{"formula": "AgSb", "sg": "P-6m2", "xc": "PET-MAD-S 1.6 (machine-learned potential)", "remark": "without LO-TO splitting", "highest-frequency Γ mode without LO–TO splitting [cm-1]": 127}
{"formula": "B20 CoSi", "xc": "PBEsol", "remark": "without LO-TO splitting", "highest-frequency Γ mode without LO–TO splitting [cm-1]": 441, "experiment": "highest zone-centre phonon = 420 cm⁻¹ (single crystal, infrared reflectivity)"}